## LuY3S6 [P2_1/m]
r²SCAN+rVV10 results
formation energy: -2.4 eV/atom

## LuBiS3 [Pnma]
r²SCAN+rVV10 results
density: 6.69 g/cm³
energy above competing phases: 19 meV/atom
cohesive energy: 4.65 eV/atom

## WSb2O6 [P2_1]
r²SCANh results
calculated band gap: 2.7 eV
experiment: WSb2O6 (P-1): band gap = 2.38 eV (nanostructure, UV-vis absorption edge of a suspension)

## CsTiCl3 [C2/m], neutral missing Ti atom (v_Ti), μ_Ti at the Ti-rich limit
r²SCAN+U results
formation energy: 1.4 eV

## La2Ni3 [Cmce], (131) face, NSP calculation
DFT-r2SCAN results
surface energy: 1.0 J/m2

## Ge2SeS [Pmc2_1]
DFT-r2SCAN results
formation energy: -0.2 eV/atom

## Ti8VB18 [P6/mmm], interstitial O
DFT-PBEsol results
binding energy of one added O atom: -2.28 eV
volume that one added O atom takes up: 10.6 Å³
change of the cell's net moment with one O atom added: 0.00 μB

## Ti2C [P-3m1], isolated O impurity
DFT-r2SCAN results
heat of solution of O on C's site: -6.10 eV
heat of solution of O on C's site at saturation: 0.10 eV
change of volume by one atom of O on C's site: -3.3 Å³

## ZrTa2C3 [Fddd]
DFT-r2SCAN results
density: 11.60 g/cm³
energy above competing phases: 0 meV/atom
cohesive energy: 8.23 eV/atom
states at Fermi level: 0.28 per eV per atom

## Li4Cr5F30 [P-1], (001) face
r²SCAN+U+rVV10 results
surface energy: 0.2 J/m2

## NaLaMgTeO6 [P2_1]
DFT-PBEsol results
density: 5.61 g/cm³
energy above competing phases: -13 meV/atom

## NdMo6As2Te6 [R-3]
DFT-r2SCAN results
shear modulus: 35 GPa
Young's modulus: 89 GPa

## PbHfN2 [P-3m1]
vdW-DF3-opt2 results
volume: 16 Å³/atom

## Mo20FeSi42 [Immm]
DFT-r2SCAN results
formation energy: -0.4 eV/atom

## Sc2GaAlO6 [P2_1/c], Cl-on-O substitution (Cl_O)
the study of a defect in HSE06 (with r²SCAN's lattice and size correction) results
defect's acceptor level by HSE06, above the valence-band top: 6.27 eV
defect's deepest level by HSE06, from the nearer band edge: 0.72 eV
Cl's donor level below the conduction-band bottom, by HSE06: 0.72 eV

## γ-P3N5
DFT-r2SCAN results
formation energy: -0.3 eV/atom
experiment: P3N5 (phase not stated): formation enthalpy = -298 kJ/mol

## MnCo4Al5 [R-3m], neutral missing Mn atom (v_Mn), μ_Mn at the Mn-rich limit
DFT-r2SCAN results
formation energy: 0.2 eV

## K17Mg9CdOF35 [I4mm]
derived from HSE06, and from the study of self-trapping (r²SCAN+rVV10, with the carrier's self-interaction removed) results
calculated band gap less the depth of the self-trapped hole's level: 1.45 eV

## Be4PaN4 [P4/nbm]
DFT-HSE06 results
calculated least direct gap: 1.75 eV

## Ca2LaYGa2O8 [Pmc2_1]
DFT-r2SCAN results
formation energy: -3.1 eV/atom

## Mg10(CN2)9Cl2 [P-3m1]
DFT-HSE06 results
calculated least direct gap: 5.49 eV

## CsRuIr2As3 [F222]
DFT-r2SCAN results
net magnetic moment: 0.0 μB/atom

## SrCa2SnTe4 [Fmm2]
DFT-r2SCAN results
volume: 34 Å³/atom

## ZrTaS [P4/nmm]
r²SCAN+rVV10 results
density: 9.27 g/cm³
energy above competing phases: 123 meV/atom
cohesive energy: 6.95 eV/atom
states at Fermi level: 0.42 per eV per atom

## Ti2TaIr3 [Pmma]
DFT-r2SCAN results
formation energy: -0.8 eV/atom

## Mg2FeTi3N6 [C2/m]
DFT-r2SCAN results
largest atomic moment: 3.55 μB
lead of parallel spins over the best other order: -34 meV per magnetic atom

## TaBO4 [I4_1/amd]
DFT-r2SCAN results
mean energy of the longitudinal polar phonons: 95 meV

## K3Al2SbTe3 [C2]
HSE06+D3 results
formation energy: -0.8 eV/atom

## CdAl2As2Te [Cmc2_1]
DFT-r2SCAN results
net magnetic moment: 0.0 μB/atom

## MgPd2Ga [P4/mmm]
DFT-r2SCAN results
bulk modulus: 124 GPa

## PbHg10RuSe4S8 [P1], (001) face
r²SCAN+rVV10 results
surface energy: 0.4 J/m2

## V48Ga15BC16 [Fmm2]
DFT-r2SCAN results
bulk modulus: 200 GPa